Calculations on rock-salt MgS with PBEsol (remark: of the electrons alone, at long wavelengths) yield an optical refractive index of 2.35 and a linear birefringence of 0.000. Measurements on MgS (Fm-3m) find a refractive index of 2.271 (B1, at 589 nm).
Calculations on LuNi2B2C (I4/mmm) with HSE06 yield a bulk modulus K of 198 GPa.
With r²SCAN+U, we obtain for corundum-type Ti2O3 (R-3c) a V/N of 10.8 Å^3/atom. In the lab, Ti2O3 (R-3c) shows a volume of 10.44 Å³/atom (diffraction).
With optB88-vdW, we obtain for MnI2 (P-3m1) (remark: in its own antiferromagnetic order) a magnetic moment of 0.00 μ_B/atom.
Calculations on orthorhombic BeSiN2 (Pna2_1) with LDA yield a bulk modulus K of 239 GPa.
Calculations on CsCl-type LuIr (on the r2SCAN structure) with RPA yield a cohesive energy of 6.55 eV atom⁻¹.
With LC-ωPBE, we obtain for Tl2BiP2S7 (C2/c) (on the r2SCAN+rVV10 structure) a calculated E_g of 7.28 eV.
Calculations on RbPb2Cl5 (P2_1/c) with HSE06+D3 yield an a-axis length of 8.919 Å, a b-axis length of 7.897 Å, a c lattice constant of 12.445 Å and a unit-cell angle β of 90.14 °.
With LAK, we obtain for CuSO4·5H2O (P-1) a magnetic moment of 0.05 μ_B/atom.
With r²SCANh, we obtain for 1T-TiSe2 an a-axis length of 3.567 Å and a c lattice constant of 6.323 Å. As measured, it has a = 3.54 Å.
With PBE+D3, we obtain for nichromite (NiCr2O4) (remark: D3 may have made this false) a V/N of 10.2 Å^3/atom. As measured, it has a volume of 10.24 Å³/atom (302 K, diffraction).
With r2SCAN, we obtain for powellite (CaMoO4) an isotropic modulus of rigidity of 40.5 GPa, a ν (polycrystalline) of 0.293, a C11 of 150 GPa, a C12 of 64.7 GPa, a C13 of 49.8 GPa and a C44 of 36.7 GPa. In the lab, CaMoO4 (I41/a) shows a shear modulus of 40 GPa, a Poisson's ratio of 0.286 (tetragonal, single crystal, 298 K, Hill average of single-crystal constants, adiabatic, ultrasonic pulse), a C11 of 144 GPa (single crystal, 293 K), a C12 of 66.4 GPa (tetragonal, single crystal, 298 K), a C13 of 46.6 GPa (tetragonal, single crystal, 298 K) and a C44 of 36.9 GPa (tetragonal 4/m, single crystal).
With PBEsol, we obtain for InI (Cmcm) a ΔE_f of -0.43 eV atom⁻¹. When it is measured, the formation enthalpy is -116.4 kJ/mol, or -0.6032 eV/atom (298 K).
Calculations on rhombohedral LaAlO3 with HSE06 yield a ΔE_f of -3.44 eV atom⁻¹. Measurements on LaAlO3 (R-3c) find a formation enthalpy of -1801.6 kJ/mol (perovskite, 298 K).
With vdW-DF3-opt2, we obtain for spinel CoCr2O4 a ΔE_f of -1.80 eV atom⁻¹. In the lab, CoCr2O4 (Fd-3m) shows a formation enthalpy of -342.1 kcal/mol, or -2.119 eV/atom (298 K).
With PBE, we obtain for chalcopyrite-type ZnSiP2 (remark: of the electrons alone, at long wavelengths) an optical refractive index of 3.25 and a linear birefringence of 0.0213. Experiment gives it a refractive index of 3.31 (at 600 nm, in the basal plane, 300 K) and a size of the birefringence of 0.0065 (at 2066 nm, 77 K).
Calculations on rock-salt EuS (Fm-3m) with HSE06+D3 yield a Debye temperature T_D of 290 K. In experiments on EuS (Fm-3m), the Debye temperature is 208 K (calorimetric, specific heat).
Calculations on geikielite (MgTiO3) (R-3) with rev-vdW-DF2, under hydrostatic pressure yield a bulk modulus K of 167 GPa. When MgTiO3 (R-3) is measured, the bulk modulus is 161 GPa (single crystal, high-pressure single-crystal X-ray diffraction).
With PBEsol, we obtain for GdPd (Cmcm) (remark: in its own antiferromagnetic order) a magnetic moment of 0.00 μ_B/atom.
With LDA, we obtain for CsSCN (Pnma) an a-axis length of 7.658 Å, a b-axis length of 6.026 Å and a c lattice constant of 8.108 Å. Measurements on it find a = 7.978, b = 6.332, c = 8.332 Å (diffraction, on the paper's own axes).
Calculations on calcite (CaCO3) with r²SCAN0 yield a V/N of 12.1 Å^3/atom. When CaCO3 (R-3c) is measured, the volume is 12.29 Å³/atom (298 K, diffraction).
With PBEsol, at 300 K with vibrations, on the crystal relaxed again in that, we obtain for antifluorite Li2O a V/N of 8.3 Å^3/atom. When it is measured, the volume is 8.22 Å³/atom (diffraction).
With r2SCAN, we obtain for MnB4 (P2_1/c) a C33 of 538 GPa, a C44 of 256 GPa and a C66 of 243 GPa.
With LAK, we obtain for mixed-valence perovskite CsAuI3 (on the r2SCAN+rVV10 structure) a calculated E_g of 0.61 eV. As measured, CsAuI3 (I4/mmm) has an optical gap of 1.31 eV (distorted perovskite, optical reflectivity).